Simulation summary

Formula, Space group, System, Method, Remark, Result, experimental value
CaMgSeS, Amm2, -, revTPSS, -, cell volume per atom 24.0 A^3/atom, -
Ta2RhRu, P4/mmm, -, PBEsol, -, crystallographic density D_x 15.14 g/cm^3; average distance from each atom to its closest neighbor 2.733 Å; cell parameter a 2.930 Å; c 7.231 Å; mean distance between the ruthenium site and the 12 closest atoms 2.787 Å, -
Cu2CdSnSeS3, Cm, -, r2SCAN, doubtful: the gap is so narrow that the bands may be inverted, electron band mass 0.06 mₑ, -
BeC2, P42/mnm, -, r2SCAN+rVV10, -, frequency of the highest optical mode at Γ in the computed cell 2002 cm-1, -
Hf8CN, Fm-3m, -, OFR2, -, cell volume per atom 18.2 A^3/atom, -
GaP, P63/mmc, -, PBEsol, -, cell volume per atom 16.6 A^3/atom, GaP (F-43m): volume = 20.24 Å³/atom (diffraction)
Cd3ZnS3Te, R3m, -, HISS, -, cell volume per atom 25.8 A^3/atom, -
HgMgZnS3, Cm, -, MACE-MPA-0 (machine-learned potential), -, bulk modulus B_0 57 GPa, -
V2Pd, P4/nmm, -, PET-OMAD-S (machine-learned potential), -, cell volume per atom 13.5 A^3/atom, -
Ba2Sb2O7, C2/m, -, PBEsol, -, "wavenumber of the lowest-lying optical phonon at the Brillouin zone centre (negative if imaginary) 53.42 cm-1; average electronic part of the relative permittivity 3.396; n_avg (long-wavelength limit, mean over directions) 1.843", -
WC2, R-3m, -, PBEsol, -, wavenumber of the lowest-lying optical phonon at the Brillouin zone centre (negative if imaginary) -214.9 cm-1, -
YBiS3, P21/m, -, r2SCAN, -, cell volume per atom 24.3 A^3/atom, -
V2MoCu, P4/nmm, -, MACE-MPA-0 (machine-learned potential), -, bulk modulus B_0 200 GPa, -
Ni2Cu3Al2, C2/m, -, HSE06, -, cell volume per atom 12.0 A^3/atom, -
Nb2VRh, P4/mmm, -, r2SCAN, -, cell parameter a 3.156 Å; c 6.314 Å; crystallographic density D_x 8.969 g/cm^3; average distance from each atom to its closest neighbor 2.717 Å; minimum distance from V to its nearest neighbors 2.701 Å; longest center-to-vertex distance in the V coordination polyhedron 2.701 Å, -
PbHgTeSe, Cm, -, PET-MAD-S 1.6 (machine-learned potential), -, wavenumber of the lowest-lying optical phonon at the Brillouin zone centre (negative if imaginary) 16.56 cm-1, -
NiB4, R-3m, +2% biaxial strain in the (0001) plane, HSE06, without LO-TO splitting, top zone-centre optical mode 978 cm-1, -
HfSn2S5Se, P3m1, on the lattice of HfTi2S5Se, r2SCAN+D3(BJ), -, average distance from each atom to its closest neighbor 2.528 Å; mean distance between the tin site and the 6 closest atoms 2.546 Å, -
Y3InO, Pm-3m, -, MACE-MPA-0 (machine-learned potential), -, wavenumber of the lowest-lying optical phonon at the Brillouin zone centre (negative if imaginary) 113.1 cm-1, -
HfZrTa2Si2, I4mm, -, PET-OMAD-S (machine-learned potential), -, cell volume per atom 17.6 A^3/atom, -
CdAl2O4, Pnma, -, HSE06, -, calculated band-gap energy 4.43 eV, -
BaMn2Bi2, I4/mmm, -, HISS, -, "calculated direct gap E_g,dir 1.056 eV; maximum atom-resolved spin moment 4.693 Bohr magnetons", "ordered moment = 3.83 μB (ThCr2Si2-type, single crystal, for Mn, 4 K, single-crystal neutron diffraction)"
Ga2SeS, Pmn21, -, r2SCAN, without LO-TO splitting, top zone-centre optical mode 372 cm-1, "GaSe0.5S0.5 (alloy, layered hexagonal, P63/mmc): highest zone-centre phonon = 340 cm⁻¹ (Raman spectroscopy)"
YScCS, P-6m2, -, r2SCAN, -, ΔH_f -1.55 eV/atom, -
Ga2AlN3, P3m1, -1.5% uniaxial strain along [0001], DD-RSH-CAM, -, "calculated direct gap E_g,dir 4.272 eV", "Ga2AlN3 (alloy, P63mc): band gap = 4.09 eV (film, photoluminescence peak)"
Zn5S3SeTe, R3m, "+3% biaxial strain in the (10-10) plane, other dimensions held", r2SCAN, -, strain energy per atom 18.52 meV atom⁻¹; half-trace of the in-plane stress tensor (compression negative) 4.225 GPa, -
Pb4ZnS2Te3, R3m, -, r2SCAN, -, ΔH_f -0.40 eV/atom, -
Mg3Te2S, Cc, -, LDA, -, electron band mass 0.18 mₑ, -
Hf3Zr2SSe9, P3m1, -, vdW-DF2, -, directionally averaged hole effective mass (harmonic mean) 0.305 mₑ, -
Ca3Be2Cu2As4, P-3m1, -, PET-OMAD-S (machine-learned potential), without LO-TO splitting, top zone-centre optical mode 471 cm-1, -
CaF2, Fm-3m, +3.38% shear strain between [110] and [001], HSE06, -, "calculated direct gap E_g,dir 9.561 eV; strain energy per atom 1.642 meV atom⁻¹; shear stress component 1.099 GPa", unstrained CaF2 (Fm-3m): smallest direct gap = 12.1 eV (far-UV reflectance)
CaTa2O6, P4/mmm, -, PBEsol, -, bulk modulus B_0 211 GPa, -